First-principles data

* ZnTe [P6_3mc]: RPBE theoretical min. direct gap 1.071 eV; vs experimental value: ZnTe (zincblende, F-43m): band gap 2.3 eV
* rock-salt YN: MACE-MPA-0 (machine-learned potential) shear modulus (VRH average) 120.8 GPa, E_VRH 288.7 GPa, single-crystal elastic constant C11 306.7 GPa, single-crystal elastic constant C12 83.55 GPa, single-crystal elastic constant C44 127.3 GPa, VRH Poisson's ratio 0.195
* MgSnZn2O4 [Cm], ε_[001] = +1.5%, uniaxial: DFT-LDA conduction-band effective mass 0.22 m_e
* Cs2Pt3S2Se2 [Fmm2], +1% biaxial strain in the (001) plane: DFT (PBE) volume per atom 30.8 Å³/atom
* TiO2 [P4_2/nmc]: DFT (PBEsol) (remark: without LO-TO splitting) highest optical phonon frequency at Γ 674 cm-1; vs experimental value: TiO2 (rutile, P42/mnm): highest zone-centre phonon 826 cm⁻¹ (Raman)
* rock-salt ZnO [Fm-3m]: rigid-ion Morse (force field) (remark: doubtful: it includes the strain energy of another functional's geometry) E − EWZ -24.37 meV atom⁻¹
* PdCoSi2 [P2_1/m]: MACE-MPA-0 (machine-learned potential) formation energy per atom -0.55 eV/atom
* KS [P-62m]: HSE06@PBE theoretical bandgap energy 2.54 eV
* GeSi5C5Sn [R3], +2% biaxial strain in the (0001) plane: RPBE theoretical min. direct gap 1.872 eV
* BaCaF4 [P4/mmm]: DFT (r2SCAN) theoretical bandgap energy 6.78 eV
* Ti3ZrNb2N6 [P3m1], external pressure of 12 GPa: DFT (PBE) volume per atom 10.0 Å³/atom
* AgBiPI [R3m]: PBE+D3(BJ) formation energy per atom -0.13 eV/atom
* HfCrTiN3 [Imm2]: DFT (r2SCAN) theoretical bandgap energy 0.00 eV
* calomel (HgCl): PBEsol+D3(BJ) theoretical bandgap energy 2.01 eV; vs experimental value: band gap 3.5 eV
* Cd2I3Cl [R-3m]: PBEsol+D3(BJ) theoretical min. direct gap 1.816 eV
* Pb2RuSnO6 [C2/m]: MACE-MPA-0 (machine-learned potential) formation energy per atom -1.29 eV/atom
* Co3Ni2Si10 [C2/m], ε_[100] = -3%, uniaxial: GFN1-xTB (tight binding) volume per atom 13.9 Å³/atom
* CuGaOS [P3m1]: DFT (PBEsol) D_calc 5.069 g/cm³, average nearest-neighbour interatomic distance 2.102 angstrom, a-axis length 3.463 angstrom, c 5.720 angstrom, average nearest-neighbor distance at the 4-coordinate S site 2.193 angstrom
* RhAuPb4 [I422], ε_[110] = +1.6%, uniaxial: DFT (PBEsol) a-axis length 6.995 angstrom, c 5.755 angstrom, D_calc 13.32 g/cm³, average nearest-neighbour interatomic distance 2.956 angstrom, minimum first-shell distance around Au 2.878 angstrom, first-shell Au bond distance (max.) 3.013 angstrom
* InF3 [P-3m1]: DFT (PBEsol) (remark: doubtful) volume per atom 12.9 Å³/atom; vs experimental value: InF3 (R-3c): volume 15.19 Å³/atom (diffraction)
* CoNi3Si4 [Pm]: WC near-Fermi-level density of states (DOS, window half-width ≈ 0.2 eV) 0.295 states/eV per atom
* SnSTe, sheet: PW91+SOC near-Fermi-level density of states (DOS, window half-width ≈ 0.2 eV) 0.678 states/eV per atom
* NaLa2FeO6 [R-3]: hybrid DFT (HSE06) theoretical bandgap energy 2.55 eV
* NiMnSb [I-4m2]: DFT (PBE) (remark: not the ground state) formation energy per atom -0.15 eV/atom